AgHg2InS4 (I-42m, no. 121), +1% axial strain in the [001] direction / GGA-PBEsol / volume 24.6 Å³ per atom
Ga2Al2P3Sb (P3m1, no. 156) / mBEEF (remark: doubtful: it includes the strain energy of another functional's geometry) / formation energy -0.47 eV per atom
ZrMoGe2Sb2 (P4mm) / GGA-PBEsol / lowest optical phonon at the zone centre (negative if imaginary) 95.30 cm⁻¹ / resistivity from phonons at 300 K (in the basal plane) 71.40 μΩ cm / resistivity from phonons at 300 K (along c) 51.38 μΩ cm / electron-phonon coupling constant λ 0.285 / electrons' mean free path at 300 K 7.098 nm
Mg4S2SeTe (Cm) / r²SCAN / volume 20.5 Å³ per atom
TiSi3C4 (R3m) / DFT-LDA / hole mass (harmonic mean over directions) 0.748 m_e
Ca3WO6 (C2/m, no. 12), +1.5% axial strain in the [100] direction / GGA-PBEsol (remark: without LO-TO splitting) / highest zone-center phonon frequency 804 cm⁻¹ [lab value: unstrained Ca3WO6 (P21/c): highest zone-centre phonon = 811 cm⁻¹ (powder, Raman)]
Pd2Cl5F3 (Cm, no. 8), (001) in-plane biaxial strain of -3.6%, no out-of-plane cell relaxation / r²SCAN / mean distance to the nearest neighbour 2.098 Å / shortest distance from Pd to its first shell of neighbours 1.869 Å / longest distance from Pd to its first shell of neighbours 2.406 Å
B6P2AsSb3 (P3m1, no. 156), (10-10) in-plane biaxial strain of -2.4%, no out-of-plane cell relaxation / r²SCAN / lowest optical phonon at the zone centre (negative if imaginary) 65.76 cm⁻¹
In3Ga2P2Sb3 (C2) / B1WC / computed smallest direct gap 0.806 eV
Sr2CuO3 (Immm), -2% biaxial strain in the (010) plane / r²SCAN / density of states within about 0.2 eV of the Fermi level 0.109 states/eV per atom / energy relative to the unstrained cell 7.959 meV/atom / mean in-plane stress, positive in tension -4.577 GPa
InGa3AlN5 (R3m), -0.8% biaxial strain in the (0001) plane / GGA-PBEsol / energy relative to the unstrained cell 1.875 meV/atom / mean in-plane stress, positive in tension -3.173 GPa
Cd2Zn3STe4 (R3m, no. 160) / PET-MAD-S 1.6 (machine-learned potential) (remark: without LO-TO splitting) / highest zone-center phonon frequency 304 cm⁻¹
PbSnS2 (R3m) / HSE / computed band gap 1.01 eV [lab value: PbSnS2 (Pnma): optical gap = 1.05 eV]
HfMn2Pt9 (P-3m1, no. 164) / r²SCAN / elastic constant C13 154.5 GPa / elastic constant C33 394.5 GPa / elastic constant C44 84.78 GPa / largest spin moment on one atom 4.213 μB / Poisson's ratio (Hill average) 0.322 / longitudinal speed of sound in a polycrystal 4.425 km/s
KAgAsCl6 (C2) / DFT-LDA / formation energy -1.04 eV per atom
Ta2Ti (I4/mmm, no. 139) / HSE / density of states within about 0.2 eV of the Fermi level 1.403 states/eV per atom / mean Fermi velocity 4.429 10⁵ m/s
Cd5Hg3S8 (P3m1, no. 156), ε_biax = -3% in the (0001) plane / r²SCAN / volume 24.8 Å³ per atom
InB2AlP4 (Pm, no. 6) / r²SCAN / mean distance from B to its 4 nearest neighbours 2.114 Å
ZnHg2Cu3 (P-3m1, no. 164) / PET-OMat-S (machine-learned potential) / lowest optical phonon at the zone centre (negative if imaginary) 46.47 cm⁻¹
SrNiCuZn (R3m, no. 160) / SCAN / computed band gap 0.00 eV
Hf3Te2 (I4/mmm, no. 139), ε_biax = +1.5% in the (001) plane / rVV10 / density of states within about 0.2 eV of the Fermi level 0.598 states/eV per atom / energy relative to the unstrained cell 7.090 meV/atom / mean in-plane stress, positive in tension 2.845 GPa
1T-HfS2, at a pressure of 2 GPa / rVV10 / volume 21.7 Å³ per atom
famatinite Cu3SbS4 / r²SCAN / density of states within about 0.4 eV of the Fermi level 0.240 states/eV per atom
TaAlSi (Fdd2, no. 43) / r2SCAN+SOC / formation energy -0.38 eV per atom
Li2Al2SeTe3 (P3m1) / rVV10 / lowest optical phonon at the zone centre (negative if imaginary) -44.61 cm⁻¹
Ta2NbC2Si (I4mm, no. 107) / GGA-PBEsol (remark: without LO-TO splitting) / highest zone-center phonon frequency 666 cm⁻¹
CaAl2Se4 (I422, no. 97) / DFT-LDA (remark: without LO-TO splitting) / highest zone-center phonon frequency 420 cm⁻¹
V3Mo5 (P4/mmm, no. 123) / HSE / volume 14.4 Å³ per atom
CoRh3Sn8 (P422) / HSE / volume 19.0 Å³ per atom
YHfPt4Ga2 (P-6m2) / GGA-PBEsol / bulk modulus 166 GPa
Ca2AuO2Cl (R-3m) / DFT-LDA (remark: doubtful: it includes the strain energy of another functional's geometry) / formation energy -2.38 eV per atom
CsRbCa2AsSb (P4mm, no. 99) / PET-OMAD-S (machine-learned potential) (remark: without LO-TO splitting) / highest zone-center phonon frequency 207 cm⁻¹